Computed values

Crystal & Symmetry & experiment & Theory & Remark & Result \\
\hline
MgAl2O4 spinel & Fd-3m & formation enthalpy -549.5 kcal/mol (spinel, 298.15 K, activity-corrected Al-Mg melt equilibrium) & PET-OMATPES (a learned potential that was trained on r2SCAN), at its own relaxed structure and not DFT's & - & formation enthalpy -3.3 eV atom⁻¹ \\
chalcopyrite CdGeAs₂ & - & bulk modulus 69.7 GPa & HSEsol & - & compression modulus 67 GPa \\
PdCrO2 & R-3m & - & rVV10 & - & cell volume per atom 12 Å^3/atom \\
type-IX clathrate Ba₆Ge₂₅ & - & a = 14.563 Å (298 K, XRD) & HSE06+D3 & - & length of lattice vector a 14.360 Å \\
defect stannite HgIn₂Te₄ & - & C33 44.7 GPa (defect stannite, single crystal, 77 K, ultrasonic), C44 21.4 GPa (defect stannite, single crystal, 77 K, ultrasonic), C66 24.1 GPa (defect stannite, single crystal, 77 K, ultrasonic) & SCAN & - & elastic tensor component C33 38.8 GPa; elastic tensor component C44 18.8 GPa; elastic tensor component C66 24.5 GPa \\
clinopyroxene LiCrGe₂O₆ & P2₁/c & - & vdW-DF2 & - & elastic tensor component C33 142 GPa; elastic tensor component C44 52.6 GPa; elastic tensor component C66 61.8 GPa \\
L12 ScRh₃ & - & volume 14.81 Å³/atom (diffraction) & PET-OMat (a learned potential that was trained on PBE), at its own relaxed structure and not DFT's & - & cell volume per atom 15 Å^3/atom \\
Heusler Pd₂ZrAl & Fm3̄m & - & optB86b-vdW & - & formation enthalpy -0.8 eV atom⁻¹ \\
SrAl2O4 & P21 & optical gap 6.5 eV (onset of fundamental absorption in VUV spectra) & HSE06+D3 & - & calculated band gap 6.1 eV \\
cubic Laves phase LaAl2 & Fd-3m & - & PBE0 & - & elastic tensor component C33 152 GPa; elastic tensor component C44 40.9 GPa; elastic tensor component C66 40.9 GPa \\
wolframite InNbO₄ & - & volume 11.96 Å³/atom (diffraction) & PBEsol, at 300 K with vibrations, on the crystal relaxed again in that & - & cell volume per atom 12 Å^3/atom \\
CeIn3 & Pm-3m & - & PBE0 & in its own antiferromagnetic order & total magnetic moment per atom 0.0 Bohr magnetons per atom \\
KBO₂ & R3̄c & volume 14.37 Å³/atom (diffraction) & DFT (PBE) & - & cell volume per atom 15 Å^3/atom \\
thenardite (Na₂SO₄) & Fddd & a = 5.868, b = 9.829, c = 12.302 Å (diffraction, on the paper's own axes) & DFT (PBE) & - & length of lattice vector a 5.947 Å; lattice constant b 9.976 Å; c lattice constant 12.485 Å \\
YCrO4 & I41/amd & - & rVV10 & - & total magnetic moment per atom 0.2 Bohr magnetons per atom \\
B2 TiCo & Pm-3m & - & vdW-DF-cx & - & total magnetic moment per atom 0.4 Bohr magnetons per atom \\